## monoclinic NiAgNa3O3 (Cc)
PBE+U results
lattice parameter along the a axis: 11.53 Å
unit-cell parameter b: 5.470 Å
c: 8.268 Å
conventional unit cell angle β: 109.1 degrees

## AlB3N4 (Imm2), at 0.5 GPa
PBE+D3(BJ) results
lattice parameter along the a axis: 2.636 Å
unit-cell parameter b: 13.04 Å
c: 4.703 Å
crystal density: 2.371 g/cm^3
⟨dNN⟩: 1.499 Å
shortest N–X distance (X in the first shell): 1.366 Å

## WVO4 (Cmmm), -1% biaxial strain in the (001) plane
DFT (LDA) results
lattice parameter along the a axis: 6.517 Å
unit-cell parameter b: 6.654 Å
c: 2.729 Å
crystal density: 8.386 g/cm^3
⟨dNN⟩: 1.900 Å
shortest V–X distance (X in the first shell): 1.886 Å

## Ti2Nb5 (C2/m), -1% biaxial strain in the (001) plane
DFT-PBE results
lattice parameter along the a axis: 18.81 Å
unit-cell parameter b: 4.587 Å
c: 2.888 Å
crystal density: 7.504 g/cm^3
⟨dNN⟩: 2.797 Å
shortest Nb–X distance (X in the first shell): 2.764 Å

## hexagonal Pt3Eu2Tm3 (P6_3/mcm)
PBE+U results
lattice parameter along the a axis: 8.644 Å
c: 6.108 Å

## B2 MoTa
DFT-PBEsol results
lattice parameter along the a axis: 3.197 Å
crystal density: 14.07 g/cm^3
⟨dNN⟩: 2.769 Å

## trigonal AlGaInSb3 (P3m1)
DFT-PBEsol results
lattice parameter along the a axis: 4.430 Å
c: 10.86 Å
crystal density: 5.192 g/cm^3
⟨dNN⟩: 2.681 Å
shortest Ga–X distance (X in the first shell): 2.658 Å
maximum distance from Ga to its first-shell neighbors: 2.688 Å

## dyscrasite (Ag3Sb) (Pmm2), +2% biaxial strain in the (100) plane
DFT (r2SCAN) results
lattice parameter along the a axis: 3.121 Å
unit-cell parameter b: 4.806 Å
c: 5.345 Å
crystal density: 9.225 g/cm^3
⟨dNN⟩: 2.947 Å
shortest Ag–X distance (X in the first shell): 2.926 Å
lab value: Ag3Sb (Pmm2): a = 3.008, b = 4.828, c = 5.214 Å (on the paper's own axes); unstrained Ag3Sb (dyscrasite, Pmm2): density = 9.74 g/cm³

## tetragonal Al6GaSb7 (I-4m2), +0.5% biaxial strain in the (001) plane
DFT-PBEsol results
lattice parameter along the a axis: 4.384 Å
c: 42.81 Å
crystal density: 4.375 g/cm^3
⟨dNN⟩: 2.672 Å
shortest Sb–X distance (X in the first shell): 2.662 Å
maximum distance from Sb to its first-shell neighbors: 2.675 Å

## orthorhombic P2Te3 (Pnma), -3% biaxial strain in the (100) plane
PBE+D3(BJ) results
lattice parameter along the a axis: 10.55 Å
unit-cell parameter b: 3.723 Å
c: 12.54 Å
crystal density: 5.995 g/cm^3
⟨dNN⟩: 2.557 Å
shortest Te–X distance (X in the first shell): 2.536 Å

## cubic ZnMgY4S8 (F-43m), -0.75% uniaxial strain along [111]
DFT (r2SCAN) results
lattice parameter along the a axis: 11.04 Å
crystal density: 3.464 g/cm^3
⟨dNN⟩: 2.518 Å
shortest Mg–X distance (X in the first shell): 2.465 Å
maximum distance from Mg to its first-shell neighbors: 2.472 Å
average transverse strain: 0.218 %

## HfTi3Si4 (Pm), -2.4% uniaxial strain along [001]
DFT-PBEsol results
lattice parameter along the a axis: 5.055 Å
unit-cell parameter b: 3.688 Å
c: 6.409 Å
crystal density: 6.037 g/cm^3
⟨dNN⟩: 2.492 Å
shortest Si–X distance (X in the first shell): 2.402 Å